PbPd$_2$Sc$_2$ in P4/mbm
functional: DFT-PBEsol
density: 8.897 g/cm³
mean distance to the nearest neighbour: 2.797 Å
lattice constant a: 7.605 Å
lattice constant c: 3.292 Å
mean distance from the Sc site to its 6 nearest neighbours: 2.782 Å

Cd$_4$HgS$_5$ in P3m1, +1.6% uniaxial deformation along [0001], cell otherwise fixed
functional: Stillinger-Weber (force field)
energy relative to the unstrained cell: 2.351 meV/atom
uniaxial stress, positive in tension: 1.876 GPa

thortveitite-type Mn2P2O7 in C2/m, -0.5% biaxial strain in the (100) plane
functional: DFT-HSE06
calculated band gap: 4.5 eV

MoNbS$_2$Se$_2$ in P3m1
functional: optB88-vdW
density of states at the Fermi level: 0.527 states/eV per atom

Al3AsSb2 in P3m1
functional: PET-OMAD-S (machine-learned potential)
bulk modulus: 54 GPa

GeS$_3$SeSn in Ima2, (001) biaxial strain, ε = +3%
functional: DFT-r2SCAN
longest distance from Se to its first shell of neighbours: 2.694 Å
strain normal to the (001) plane: -1.165 %

MgO$_4$Zn$_3$ in Cm, (100) biaxial strain, ε = -1.2%
functional: rigid-ion Morse (force field)
energy relative to the unstrained cell: 1.897 meV/atom
mean in-plane stress, positive in tension: -2.215 GPa

Sr2CrTiO6 in Fm-3m
functional: r2SCAN+rVV10
remark: doubtful: it includes the strain energy of another functional's geometry
energy of formation: -3.1 eV per atom

O$_7$ScSi$_2$Y in C2, +3.6% equibiaxial strain in (001), other strain components zero
functional: r2SCAN+D3(BJ)-ATM
calculated smallest direct gap: 4.971 eV

HgS$_2$Zn in P3m1
functional: PET-MAD-S 1.6 (machine-learned potential)
energy of formation: -0.6 eV per atom

germanium selenide, free-standing 2D crystal, both in-plane lattice constants changed by +2%
functional: DFT (LDA)
energy relative to the unstrained cell: 6.956 meV/atom
mean in-plane stress, positive in tension: 1.355 N/m

tin dioxide in P4$_2$/nmc
functional: DFT-PBE
lowest optical phonon at the zone centre (negative if imaginary): 42.33 cm⁻¹

L12 FeNi$_3$ in Pm$\bar{3}$m, (001) biaxial strain, ε = -1%
functional: MACE-MPA-0 (machine-learned potential)
volume: 11 Å³ per atom
observed: unstrained FeNi3 (Pm-3m): volume 11.14 Å³/atom (diffraction)

Hf2ZrTiSe8 in I-42m
functional: DFT-PBEsol
lowest optical phonon at the zone centre (negative if imaginary): -38.02 cm⁻¹

InGa2N3 in P3m1
functional: DFT (LDA)
lattice constant a: 3.257 Å
lattice constant c: 8.052 Å
density: 6.652 g/cm³
mean distance to the nearest neighbour: 1.949 Å

vacancy-ordered double perovskite cesium tellurium chloride in Fm$\bar{3}$m, (001) biaxial strain, ε = -2%
functional: DFT-r2SCAN
volume: 32 Å³ per atom
observed: unstrained Cs2TeCl6 (Fm-3m): volume 31.65 Å³/atom (diffraction)

BaCoO$_{10}$V$_3$ in P$\bar{1}$
functional: PBE+U
lattice constant a: 6.232 Å
lattice constant b: 7.426 Å
lattice constant c: 9.504 Å

COV$_2$ in R$\bar{3}$m
functional: AM05
density of states within about 0.2 eV of the Fermi level: 0.505 states/eV per atom
mean Fermi velocity: 4.214 10⁵ m/s

Ti2MoVSi4 in Pmmm
functional: revTPSS
volume: 14 Å³ per atom

GeSiO4 in P2, -0.5% uniaxial strain along [001]
functional: DFT-r2SCAN
remark: doubtful
hole mass (harmonic mean over directions): 4.639 m_e

KScTi2O6 in Amm2, at 10 GPa
functional: DFT-PBEsol
calculated smallest direct gap: 2.925 eV

NbMoN2 in P-3m1
functional: DFT-PBE
remark: doubtful: it includes the strain energy of another functional's geometry
energy of formation: -0.7 eV per atom

NaInPCl in P-6m2
functional: DFT-PBE
volume: 31 Å³ per atom

Ni$_2$Pt in Immm, -3% uniaxial deformation along [100], cell otherwise fixed
functional: optB86b-vdW
net moment: 0.5 μB per atom

MoN$_4$W$_3$ in Pmm2
functional: optB88-vdW
calculated band gap: 0.0 eV

Ta in Im-3m, at 8 GPa
functional: PBEsol+SOC
density of states within about 0.2 eV of the Fermi level: 1.325 states/eV per atom
mean Fermi velocity: 6.166 10⁵ m/s

AlIn$_3$N$_4$ in Pm, [100] axis strained uniaxially by +2%
functional: mBJ
hole mass (harmonic mean over directions): 0.466 m_e

manganese dioxide in P4$_2$nm, at a pressure of 12 GPa
functional: DFT-r2SCAN
change in volume: -4.169 %

C$_4$NbTa$_2$V in Pmm2
functional: DFT-r2SCAN
remark: doubtful: the average over energy may be far from the value at the Fermi level itself, and can even change the other way
density of states within about 0.2 eV of the Fermi level: 0.402 states/eV per atom

C$_5$Si$_4$Sn in Cm, [010] axis strained uniaxially by +1%
functional: GFN1-xTB (tight binding)
remark: doubtful
mean electron mass: 0.42 electron masses

6H-zinc sulfide, (0001) biaxial strain, ε = -4.5%
functional: DFT-PBE
lattice constant a: 3.672 Å
lattice constant c: 19.40 Å
density: 4.284 g/cm³
mean distance to the nearest neighbour: 2.304 Å
shortest distance from Zn to its first shell of neighbours: 2.303 Å
longest distance from Zn to its first shell of neighbours: 2.335 Å
observed: unstrained ZnS (6H, P63mc): a = 3.821, c = 18.73 Å, density 4.099 g/cm³

Al$_2$GaP$_3$ in I$\bar{4}$m2, with the lattice vectors of GaAl$_2$As$_3$
functional: DFT-PBEsol
elastic constant C13: 28.03 GPa
elastic constant C33: 94.07 GPa
elastic constant C44: 53.30 GPa
Poisson's ratio (Hill average): 0.159
longitudinal speed of sound in a polycrystal: 6.449 km/s
transverse speed of sound in a polycrystal: 4.105 km/s